First-principles data

| Crystal | Symmetry | Case | Functional | Photon energy at which the absorption coefficient reaches 10 μm⁻¹ [eV] | Reflectivity at 589 nm [%] | Index of refraction at 589 nm | Im(ñ) at 589 nm | Index of refraction at 193 nm | Im(ñ) at 193 nm | measured |
|---|---|---|---|---|---|---|---|---|---|---|
| B₄NPAs₂ | P4̄m2, tetragonal | - | TASK | 3.796 | 24.79 | 2.978 | 0.115 | 4.098 | 1.511 | - |
| rhombohedral LaAlO₃ | R3̄c, rhombohedral | +3% shear strain between [0001] and [11-20] | DFT-PBEsol | 4.894 | 14.86 | 2.255 | 0.000 | 2.435 | 0.685 | unstrained LaAlO3 (R-3c): refractive index 2 (at 1240 nm, spectroscopic ellipsometry) |
| Sn₃HfS₃Se₅ | P3m1, trigonal | -1% biaxial strain in the (0001) plane | HLE17 | 2.055 | 32.80 | 3.600 | 0.518 | 2.054 | 2.254 | - |
| BaLa₂PdO₅ | P4/mbm, tetragonal | - | Hartree-Fock | 13.53 | 6.676 | 1.697 | 0.000 | 1.756 | 0.000 | - |
| spinel Ni₂GeO₄ | - | - | DFT-PBEsol | 1.166 | 18.42 | 2.259 | 0.675 | 1.511 | 0.959 | - |
| MgCdZnSe3 | P63mc | at 6 GPa | evGW0@r2SCAN | 4.156 | 16.56 | 2.372 | 0.000 | 2.779 | 1.532 | - |
| SiSSe | P2₁/c, monoclinic | +1% uniaxial strain along [001] | r2SCAN+D3(BJ) | 3.811 | 17.87 | 2.465 | 0.000 | 2.476 | 1.575 | - |
| ordered Ga₀.₅Al₀.₅Se | P6̄m2, hexagonal | -3% biaxial strain in the (0001) plane, other dimensions held | rev-vdW-DF2 | 2.737 | 29.09 | 3.340 | 0.077 | 1.936 | 2.565 | - |
| La₇YO₁₂ | Pm, monoclinic | at 6 GPa | DFT-PBEsol | 4.014 | 17.29 | 2.423 | 0.000 | 2.496 | 1.201 | - |
| SnPtSSe₃ | Cm, monoclinic | - | HSE06+D3 | 2.018 | 39.63 | 4.230 | 0.820 | 2.183 | 1.714 | - |
| MgBe₂S₃ | Cc, monoclinic | - | DFT-r2SCAN | 5.415 | 15.04 | 2.267 | 0.000 | 3.678 | 1.089 | - |
| Ti₄O₄TeS₃ | I4mm, tetragonal | on the lattice of Zr4O4TeS3 | HSE06+D3(BJ) | 1.463 | 41.32 | 4.055 | 1.446 | 1.282 | 1.463 | - |